Computed values

orthorhombic Si2TiZr in Pmn21, -0.5% biaxial strain in the (001) plane by RPBE → calculated VBM–CBM gap 0.0 eV
Te2W, freestanding sheet, +0.8% uniaxial strain in its plane, at right angles to a shortest lattice vector by HSE06@PBE (remark: doubtful: the step to a band edge, which was taken from another method's bands, may not hold here) → calculated VBM–CBM gap 1.7 eV
orthorhombic CoGdNi4 in Cmmm, +1% uniaxial strain along [100] by WC → calculated VBM–CBM gap 0.0 eV
orthorhombic Pt2SiSn in Pmn21, +1% biaxial strain in the (001) plane by DFT-PBEsol → calculated VBM–CBM gap 0.0 eV
MnFe4Pd2Ni3 in P4mm by DFT-PBEsol → calculated VBM–CBM gap 0.0 eV
Sr2NiTeO6 in I4/m by DFT-PBE (remark: not the ground state) → calculated VBM–CBM gap 0.3 eV [measured: Sr2NiTeO6 (C2/m): optical gap 3.97 eV (at room temperature, by diffuse reflectance, on a powder)]
monoclinic O6Sr2WZn, +1.5% biaxial strain in the (001) plane by WC → calculated VBM–CBM gap 3.0 eV
tetragonal CdCu2O4Zn in P4/mmm by AM05 → calculated VBM–CBM gap 0.0 eV
monoclinic CMo2NTi2 in Pm by DFT-PBE → calculated VBM–CBM gap 0.0 eV
monoclinic Pb7S6Se in C2/m by mBJ → calculated VBM–CBM gap 1.1 eV
monoclinic STeW in Pm by PBE+D3(BJ) → calculated VBM–CBM gap 0.0 eV
rock salt OZn, +0.8% biaxial strain in the (001) plane by HSE06@PBE → calculated VBM–CBM gap 2.6 eV [measured: unstrained OZn (P63mc): band gap 3.2 eV (bulk)]
FeMnSSe in R3m, +1.2% biaxial strain in the (10-10) plane by DFT-PBEsol → calculated VBM–CBM gap 0.0 eV
tetragonal Co3Fe2Ni3 in P4mm, +4.5% biaxial strain in the (110) plane, other dimensions held by DFT-PBEsol → calculated VBM–CBM gap 0.0 eV
cubic LaNaO6Ti2 in Fm-3m, on the lattice of NaLaHf2O6 by DFT-PBE → calculated VBM–CBM gap 1.5 eV
trigonal Cd2SSe in P3m1, +1.5% uniaxial strain along [0001] by DFT-HSE06 → calculated VBM–CBM gap 1.7 eV